formula, space group, system, expt., theory, remark, result
W3MoO12, #25, "Nb-for-W substitution (site 1 of 2), 1 out of 6", -, PBE, -, calculated widest gap near the Fermi level 0.682 eV; calculated gap between filled and empty levels 0.000 eV
diiridium phosphide, #225, "(111) surface plane, film thickness 9.7 Å", -, PET-OMAD-S (machine-learned potential), -, surface energy 2.3 J/m²
Be2Zn3SeSTe3, #6, -, -, revPBE, -, mean electron effective mass 0.16 electron masses
γ-P3N5, Imm2, -, volume 9.25 Å³/atom (diffraction), r2SCAN, -, volume 9 Å³ per atom
KNaTe, #62, "(001) surface plane, film thickness 9.2 Å", -, HSE06@PBE, -, electron affinity 1.5 eV
L1₀-ordered AuAg, -, "(110) surface plane, film thickness 4.1 Å", -, EAM (force field), -, surface energy 1.1 J/m²
LiSrIn3P4, #215, -, -, PBE+D3, -, formation energy -0.5 eV per atom
TiVGe2Si2, #22, "neutral Ge-on-Ti antisite defect, 36-atom supercell, referenced to the pure elements", -, r2SCAN, -, formation energy 5.3 eV
Bi2Sb2Se3STe2, #6, "2D form, 1 monolayer", -, PET-OMat-S+D3(BJ) (machine-learned potential), -, cleavage energy 0.4 J/m²
ZrTaIr2Si2, #31, -, -, r²SCAN+SOC, -, density of states within about 0.4 eV of the Fermi level 0.444 states/eV per atom
potassium tungstate, #2, "Ta-for-W substitution, 1 out of 4", -, revTPSS, -, calculated widest gap near the Fermi level 4.281 eV; calculated gap between filled and empty levels 0.282 eV
ditungsten carbide, #60, "(010) surface plane, film thickness 12.1 Å", -, PBEsol, -, density of states within about 0.2 eV of the Fermi level 0.536 states/eV per atom
WSSe, #156, "2D form, 1 monolayer", -, PBE+D3(BJ), doubtful, electron affinity 3.9 eV
Co2NiSi6, #139, "(100) surface plane, film thickness 7.5 Å", -, r2SCAN, -, density of states at the Fermi level 0.544 states/eV per atom
LiGaSe2, I-42d, "(110) surface, 6.2 Å film", -, r2SCAN, -, electron affinity 3.3 eV
chalcopyrite zinc silicon phosphide, #122, -, "band gap 2.07 eV (chalcopyrite, pseudodirect)", PBE, -, calculated band gap 1.4 eV
Cu2Sb-type MnAlGe, P4/nmm, -, -, MACE-MPA-0 (machine-learned potential), -, formation energy -0.2 eV per atom
MnCoPdNi5, #123, -, -, PET-OMat-S (machine-learned potential), -, volume 12 Å³ per atom
tantalum diarsenide, #12, "(100) surface plane, film thickness 8.1 Å", -, r2SCAN, doubtful: it includes the strain energy of another functional's geometry, surface energy 1.6 J/m²
Al3InAsSb3, #160, "(11-20) surface plane, film thickness 8.7 Å", -, r2SCAN, -, ionization potential 4.8 eV
W5S6Se4, #8, -, -, PBE+D3(BJ), -, volume 18 Å³ per atom
SrSn4, #63, -, -, LDA, -, density of states within about 0.4 eV of the Fermi level 0.484 states/eV per atom
TiTaO4, #109, -, -, HSE06, -, calculated band gap 1.7 eV
WMo2, Fmmm, -, -, r2SCAN, -, density of states within about 0.2 eV of the Fermi level 0.486 states/eV per atom; mean Fermi velocity 8.172 10⁵ m/s
Ba2ZrNbO6, #123, "neutral Ba vacancy, 30-atom supercell, referenced to the pure elements", -, PBEsol, -, formation energy 3.0 eV
InLiO, P4/mmm, "neutral In interstitial, 24-atom cell, from the pure elements", -, MACE-MPA-0 (machine-learned potential), -, formation energy 0.2 eV
Hg2STe, #160, "(11-20) surface plane, film thickness 4.4 Å", -, r2SCAN, -, ionization potential 5.5 eV
Y2ScInN4, #119, "(100) surface plane, film thickness 12.0 Å", -, PBE0+D3(BJ), -, ionization potential 4.5 eV
C, -, "N substituting for C in a sheet, 1 in 32", -, PBE+D3, "doubtful: the moment doesn't fit the electron count, so bands are partly filled on this k-mesh", calculated gap between filled and empty levels 0.000 eV
AgAuS, #63, "(100) surface plane, film thickness 4.5 Å", -, WC, -, electron affinity 2.8 eV
B2 RuTi, Pm-3m, "(110) surface, 13.1 Å film", -, PBE, -, work function 4.4 eV
B2PN, #115, "O-for-N substitution, 1 out of 8", -, mBJ, -, calculated gap between filled and empty levels 0.000 eV